Simulation summary

calcite-type magnesium carbonate was studied in PBE+D3, where its bulk modulus equals 108 GPa. In the lab, it shows a bulk modulus of 114 GPa (Voigt-Reuss-Hill average of ultrasonic constants). Within rVV10, β-dimagnesium silicide is found to have a theoretical band gap of 0.3 eV. Experiment gives it a band gap of 0.8 eV (approximate value). Within PBE+D3, rock salt stannous telluride (Fm-3m) is found to have an isotropic shear modulus of 30.7 GPa, an isotropic Young's modulus of 75.2 GPa, an isotropic Poisson's ratio of 0.226, an elastic constant C11 of 138 GPa, an elastic constant C12 of -0.3 GPa and an elastic constant C13 of -0.3 GPa. Experiment gives SnTe (Fm-3m) a shear modulus of 19.7 GPa (ultrasonic pulse echo), a Young's modulus of 51.2 GPa (ultrasonic pulse echo), a Poisson's ratio of 0.3 (ultrasonic pulse echo), a C11 of 109.3 GPa (298 K) and a C12 of 7.5 GPa (298 K). Within vdW-DF-cx, L12 Fe3Pt is found to have a volume of 13 Å³ per atom. Experiment gives it a volume of 14.49 Å³/atom (diffraction). Within BEEF-vdW, thiospinel iron thiochromite is found to have a longitudinal speed of sound of 5.86 km/s, a transverse speed of sound of 3.21 km/s and a Debye temperature of 407 K. In the lab, it shows a Debye temperature of 250 K (cubic spinel, Moessbauer Debye temperature, Moessbauer spectroscopy). Within PBE0, cubic germanium(II) telluride (Fm-3m) is found to have a formation energy of 0.0 eV per atom. Experiment gives GeTe (R3m) a formation enthalpy of -33.5 kJ/mol. L21 Ni2HfGa was studied in HSE06, where its volume equals 14 Å³ per atom. In the lab, Ni2HfGa (Fm-3m) shows a volume of 13.81 Å³/atom (diffraction). rock salt manganous oxide (Fm-3m) was studied in r2SCAN, where its lattice constant a equals 4.415 Å. As measured, it has a = 4.43 Å (cubic). Ba3Er2P4S16 (Pbcn) (on the r2SCAN structure) was studied in HSE06 (remark: 4f levels left out), where its theoretical band gap equals 3.4 eV. Within r2SCAN, YNiAl2 intermetallic (Cmcm) is found to have a lattice constant a of 4.031 Å, a lattice constant b of 10.296 Å and a lattice constant c of 6.835 Å. Within r2SCAN+D4, rhombohedral tetraboron carbide (R-3m) is found to have a static dielectric constant of 9. As measured, it has a static permittivity of 10 (rhombohedral). ferrous aluminate (FeAl2O4) (Fd-3m) was studied in HSE06+D3 (remark: D3 may have made this false; near a switch in D3), where its isotropic shear modulus equals 85.5 GPa, its isotropic Young's modulus equals 227 GPa, its isotropic Poisson's ratio equals 0.326, its elastic constant C11 equals 282 GPa, its elastic constant C12 equals 184 GPa and its elastic constant C13 equals 184 GPa. Measurements on it find a shear modulus of 84.5 GPa (single crystal, MHz ultrasonics), a Poisson's ratio of 0.324 (spinel, 298 K, Hill average from single-crystal constants, ultrasonic pulse), a C11 of 266 GPa (hercynite, spinel, single crystal, 298 K) and a C12 of 182.5 GPa (hercynite, spinel, single crystal, 298 K). orthorhombic lanthanum indium oxide (Pnma) (on the r2SCAN structure) was studied in DD-r2SCANH with spin-orbit coupling, where its theoretical least direct gap equals 5.24 eV. Within MS2, orthorhombic cobalt monophosphide is found to have an elastic constant C33 of 314 GPa, an elastic constant C44 of 104 GPa and an elastic constant C66 of 127 GPa. Within RPBE, α-sodium iridate (remark: in its own antiferromagnetic order) is found to have a net magnetic moment of 0.0 μB per atom. GdPd intermetallic (Cmcm) was studied in r2SCAN+D3, where its spin moment of Gd equals 7.12 μB.